Formula; Space group; System; Functional; Remark; Result; expt.
fluorite CdF2; Fm-3m, no. 225; -; GW (G0W0@LDA); -; theoretical direct band gap 6.354 eV; smallest direct gap = 8.7 eV
m-HfO2; -; -; MS2; doubtful: it includes the strain energy of another functional's geometry; heat of formation -3.72 eV per atom; formation enthalpy = -1144.7 kJ/mol, or -3.9547 eV/atom (monoclinic, 298 K)
rhombohedral Lu2O3; R-3c, no. 167; -; HSE06@PBE; -; theoretical direct band gap 6.180 eV; Lu2O3 (Ia-3): band gap = 5.5 eV
rock-salt NaI; -; +0.8% biaxial strain in the (110) plane; PET-OMat-S (machine-learned potential); -; volume per atom 35.3 A^3/atom; unstrained NaI (Fm-3m): volume = 33.90 Å³/atom (diffraction)
tetragonal Al2PAs; P-4m2, no. 115; -; rSCAN; doubtful: it includes the strain energy of another functional's geometry; heat of formation -0.70 eV per atom; -
rhombohedral Ni3Cu3Sn2; R3m, no. 160; -; PET-OMat-S (machine-learned potential); -; lowest optical phonon frequency at Γ (imaginary shown as negative) 50.89 cm⁻¹; -
tetragonal Mn2FePd9; P4/mmm, no. 123; -; GGA-PBE; doubtful; "D(E) averaged from about 0.4 eV below to about 0.4 eV above E_F 0.810 states/eV per atom; spin polarization ratio near the Fermi energy -14.22 %"; -
cubic K2TaBiO6; Fm-3m, no. 225; on the lattice of K2TaNbO6; GGA-PBEsol; without LO-TO splitting; highest optical phonon frequency at Γ 919 cm⁻¹; -
monoclinic HfZrCl8; P2, no. 3; +0.75% biaxial strain in the (001) plane; r2SCAN+D3(BJ); -; "a-axis length 6.241 Å; b-axis length 7.389 Å; c-axis length 6.291 Å; mass density 3.355 g/cm^3; avg. NN distance r_NN 2.382 Å; minimum first-shell distance around Hf 2.302 Å"; -
trigonal Al2AsSb; P3m1, no. 156; -; GGA-PBEsol; -; volume per atom 26.0 A^3/atom; -
BeHgZnTe3; Cm; -; r²SCAN; -; theoretical VBM–CBM gap 1.35 eV; -
ScGaAl2N4; P3m1; -; GW (G0W0@PBE); -; theoretical direct band gap 4.239 eV; -
hexagonal SnSSe; P-6m2, no. 187; on the lattice of MoSSe; PBE+D3(BJ); -; D(E) averaged from about 0.2 eV below to about 0.2 eV above E_F 0.439 states/eV per atom; -
orthorhombic Fe2CoPt3Ni2; Pmm2, no. 25; +0.5% biaxial strain in the (001) plane; GGA-PBEsol; -; "a-axis length 3.726 Å; b-axis length 3.738 Å; c-axis length 7.260 Å; mass density 14.34 g/cm^3; avg. NN distance r_NN 2.582 Å; minimum first-shell distance around Pt 2.567 Å"; -
monoclinic Sc3Al2N5; C2/m, no. 12; -; HSE; -; theoretical VBM–CBM gap 1.77 eV; -
monoclinic WP2; C2/m, no. 12; +2.4% uniaxial strain along [001], other dimensions held; r²SCAN; -; "D(E) averaged from about 0.2 eV below to about 0.2 eV above E_F 0.251 states/eV per atom; strain energy E_s 10.02 meV per atom; σ_uniaxial (tensile > 0) 8.981 GPa"; -
Cd2ZnSeTe2; Imm2; +2% biaxial strain in the (100) plane; DFT-LDA; doubtful: the gap is so narrow that the bands may be inverted; m_e* 0.04 m_0; -
W2MoS5Se; -; two-dimensional crystal; DFT-LDA; doubtful; ionisation energy 5.80 eV; -
hexagonal AlB5N3P3; P-6m2, no. 187; -; HSE06@PBE; -; theoretical VBM–CBM gap 0.92 eV; -
Sn2CGe; R3m; -; GGA-PBE; -; "D(E) averaged from about 0.2 eV below to about 0.2 eV above E_F 0.192 states/eV per atom; Fermi-surface average of v_F 4.319 10⁵ m/s"; -
rhombohedral Li8PtO6; R-3, no. 148; at 5 GPa; GGA-PBEsol; -; "a-axis length 5.334 Å; c-axis length 14.68 Å; mass density 4.773 g/cm^3; avg. NN distance r_NN 1.883 Å; minimum first-shell distance around O 1.837 Å; maximum first-shell bond length around oxygen 2.280 Å"; Li8PtO6 (Li8SnO6 type, R-3) at ambient pressure: a = 5.415, c = 15.014 Å
monoclinic RuNiCu2; Cm, no. 8; -; r²SCAN; -; "D(E) averaged from about 0.2 eV below to about 0.2 eV above E_F 0.807 states/eV per atom; Fermi-surface average of v_F 2.494 10⁵ m/s; spin polarization ratio near the Fermi energy -47.75 %; highest spin moment of any atom 0.646 Bohr magnetons"; -
trigonal Ti2TaW3; P3m1, no. 156; +0.8% biaxial strain in the (0001) plane; TPSS; -; D(E) averaged from about 0.2 eV below to about 0.2 eV above E_F 1.074 states/eV per atom; -
orthorhombic Ir5Ni3Ge4; Pmm2, no. 25; at 2 GPa; GGA-PBEsol; -; "maximum first-shell bond length around nickel 3.096 Å; ΔV/V -0.811 %"; -
trigonal ScGe2SbTe5; P3m1, no. 156; +0.5% biaxial strain in the (0001) plane; rev-vdW-DF2; -; volume per atom 29.3 A^3/atom; -
triclinic In3Sb3Se4Te5; P1, no. 1; on the lattice of Bi3Sb3Se4Te5; PBE+D3(BJ); -; "avg. NN distance r_NN 2.876 Å; ⟨d⟩ from the In site to its 6 NNs 2.958 Å"; -
orthorhombic MnNiF4; Cmmm, no. 65; -; vdW-DF-C09; doubtful; harmonic average of the effective mass of holes over crystal directions 2.809 m_0; -
hexagonal K6ZnSe4; P6_3mc, no. 186; -1.5% biaxial strain in the (0001) plane; GLLB-SC; -; theoretical direct band gap 4.507 eV; -
trigonal AlB2P3; P3m1, no. 156; -; GLLB-SC; -; harmonic average of the effective mass of holes over crystal directions 0.380 m_0; -
monoclinic Mn2Cu3; C2/m, no. 12; +1% biaxial strain in the (001) plane; MACE-MPA-0 (machine-learned potential); -; "strain energy E_s 1.027 meV per atom; average in-plane normal stress (+ tensile, − compressive) 1.216 GPa"; -
Co3S4; Fd-3m; -; SCAN; -; D(E) averaged from about 0.4 eV below to about 0.4 eV above E_F 0.680 states/eV per atom; -
tetragonal Hf4CrN5; I4/m, no. 87; -; MACE-MPA-0 (machine-learned potential); without LO-TO splitting; highest optical phonon frequency at Γ 479 cm⁻¹; -